- orthorhombic Ge5S4Se (space group Immm, no. 71): DFT (PBE) calculated density 4.598 g/cm3, mean nearest-neighbour (NN) spacing 2.716 angstrom, a 3.874 angstrom, lattice constant b 5.487 angstrom, c 19.38 angstrom, Ge-site bond length averaged over the 6 nearest neighbours 2.742 angstrom
- cubic LaC6 (space group Pm-3m, no. 221): r2SCAN meta-GGA calculated density 4.698 g/cm3, mean nearest-neighbour (NN) spacing 1.553 angstrom, a 4.209 angstrom, C-site bond length averaged over the 5 nearest neighbours 1.904 angstrom
- hexagonal GaAlCO (space group P63mc, no. 186): DFT (PBEsol) calculated density 4.902 g/cm3, mean nearest-neighbour (NN) spacing 1.930 angstrom, a 3.120 angstrom, c 10.02 angstrom, Ga-site bond length averaged over the 6 nearest neighbours 2.153 angstrom
- orthorhombic NiAg (space group Cmmm, no. 65): DFT (PBEsol) calculated density 10.12 g/cm3, mean nearest-neighbour (NN) spacing 2.600 angstrom, a 2.815 angstrom, lattice constant b 4.443 angstrom, c 4.371 angstrom, Ni-site bond length averaged over the 14 nearest neighbours 2.787 angstrom
- rhombohedral TlBiTe2 (space group R-3m, no. 166): r2SCAN meta-GGA calculated density 7.779 g/cm3, mean nearest-neighbour (NN) spacing 3.234 angstrom, a 4.555 angstrom, c 23.83 angstrom, Te-site bond length averaged over the 6 nearest neighbours 3.300 angstrom; vs experiment: density = 8.06 g/cm³ (rhombohedral, experimental density), a = 4.526, c = 23.12 Å (X-ray diffraction)
- hexagonal Ag6MgO4 (space group P63mc, no. 186): DFT (PBE) calculated density 7.633 g/cm3, mean nearest-neighbour (NN) spacing 2.189 angstrom, a 7.705 angstrom, c 6.224 angstrom, average Ag-site bond length (first coordination sphere) 2.438 angstrom
- PbSi5C6 (space group P31m): DFT (PBEsol) calculated density 5.107 g/cm3, mean nearest-neighbour (NN) spacing 1.912 angstrom, a 5.496 angstrom, c 5.216 angstrom, Pb-site bond length averaged over the 4 nearest neighbours 2.223 angstrom
- Co2PtPd2Ni3 (space group Pmm2): DFT (PBEsol) calculated density 11.96 g/cm3, mean nearest-neighbour (NN) spacing 2.532 angstrom, a 3.597 angstrom, lattice constant b 3.687 angstrom, c 7.347 angstrom, Co-site bond length averaged over the 12 nearest neighbours 2.583 angstrom
- orthorhombic MgZn2Te3 (space group Imm2, no. 44): DFT-LDA calculated density 5.160 g/cm3, mean nearest-neighbour (NN) spacing 2.627 angstrom, a 4.317 angstrom, lattice constant b 13.02 angstrom, c 6.161 angstrom, Te-site bond length averaged over the 4 nearest neighbours 2.658 angstrom
- monoclinic ScAl3N4 (space group Cm, no. 8): r2SCAN meta-GGA calculated density 3.326 g/cm3, mean nearest-neighbour (NN) spacing 1.909 angstrom, a 11.57 angstrom, lattice constant b 3.205 angstrom, c 5.598 angstrom, lattice angle β of the conventional cell 118.9 deg
- monoclinic Cu2ZnCl6 (space group C2/m, no. 12): PBE+D3(BJ) calculated density 3.634 g/cm3, mean nearest-neighbour (NN) spacing 2.314 angstrom, a 5.961 angstrom, lattice constant b 10.88 angstrom, c 5.936 angstrom, lattice angle β of the conventional cell 105.9 deg
- monoclinic NbCrP8 (space group C2, no. 5): DFT (PBEsol) calculated density 4.128 g/cm3, mean nearest-neighbour (NN) spacing 2.235 angstrom, a 5.276 angstrom, lattice constant b 11.04 angstrom, c 5.791 angstrom, lattice angle β of the conventional cell 110.5 deg
- rock-salt SnSb, +1% axial strain in the [001] direction: r2SCAN meta-GGA calculated density 6.853 g/cm3, mean nearest-neighbour (NN) spacing 3.065 angstrom, smallest first-neighbour distance of antimony 3.065 angstrom, first-shell Sb bond distance (max.) 3.100 angstrom, mean lateral strain ε_lat -0.138 %; vs experiment: unstrained SnSb (B1, Fm-3m): density = 6.94 g/cm³
- Sn3Si (space group R3m): DFT (PBE) calculated density 4.952 g/cm3, mean nearest-neighbour (NN) spacing 2.693 angstrom, a 4.491 angstrom, c 22.13 angstrom, Sn-site bond length averaged over the 4 nearest neighbours 2.780 angstrom
- TaSi2C3 (space group P3m1): r²SCAN+rVV10 calculated density 6.907 g/cm3, mean nearest-neighbour (NN) spacing 1.853 angstrom, a 2.873 angstrom, c 9.187 angstrom, average Ta-site bond length (first coordination sphere) 2.220 angstrom
- rhombohedral Ag2TaAsO6 (space group R-3, no. 148): DFT (PBE) calculated density 8.328 g/cm3, mean nearest-neighbour (NN) spacing 1.995 angstrom, a 5.411 angstrom, c 13.39 angstrom, average Ag-site bond length (first coordination sphere) 2.528 angstrom
- Ga2AlNSb2 (space group P3m1): DFT (PBE) calculated density 4.966 g/cm3, mean nearest-neighbour (NN) spacing 2.318 angstrom, a 4.044 angstrom, c 10.01 angstrom, N-site bond length averaged over the 4 nearest neighbours 2.249 angstrom
- NbGaC2 (space group P-3m1): DFT (PBEsol) calculated density 6.072 g/cm3, mean nearest-neighbour (NN) spacing 2.045 angstrom, a 3.513 angstrom, c 9.549 angstrom, Ga-site bond length averaged over the 5 nearest neighbours 2.246 angstrom
- beta-tin Ge (space group I41/amd, no. 141): DFT-LDA calculated density 6.721 g/cm3, mean nearest-neighbour (NN) spacing 2.633 angstrom, a 5.079 angstrom, c 2.782 angstrom, Ge-site bond length averaged over the 6 nearest neighbours 2.683 angstrom; vs experiment: Ge (cubic, Fd-3m): density = 5.323 g/cm³ (298 K)
- monoclinic NiZnS2 (space group C2/m, no. 12): DFT (PBEsol) calculated density 4.972 g/cm3, mean nearest-neighbour (NN) spacing 2.222 angstrom, a 6.744 angstrom, lattice constant b 3.293 angstrom, c 6.516 angstrom, lattice angle β of the conventional cell 119.7 deg
- trigonal CdSnSeTe (space group P3m1, no. 156): DFT (PBE) calculated density 5.244 g/cm3, mean nearest-neighbour (NN) spacing 2.805 angstrom, a 4.947 angstrom, c 6.539 angstrom, Sn-site bond length averaged over the 4 nearest neighbours 2.908 angstrom
- hexagonal Ta6HfSiC4 (space group P-6m2, no. 187): DFT (PBE) calculated density 13.52 g/cm3, mean nearest-neighbour (NN) spacing 2.320 angstrom, a 3.146 angstrom, c 19.21 angstrom, Hf-site bond length averaged over the 12 nearest neighbours 3.135 angstrom
- orthorhombic TlGaSeTe (space group Ima2, no. 46): DFT (PBE) calculated density 6.617 g/cm3, mean nearest-neighbour (NN) spacing 2.746 angstrom
- monoclinic S (space group C2/m, no. 12), under 4.5 GPa pressure: DFT (PBEsol) calculated density 3.357 g/cm3, mean nearest-neighbour (NN) spacing 2.366 angstrom, minimum nearest-neighbour distance for S 2.347 angstrom; vs experiment: S (rhombic α, Fddd) at ambient pressure: density = 2.07 g/cm³ (293 K)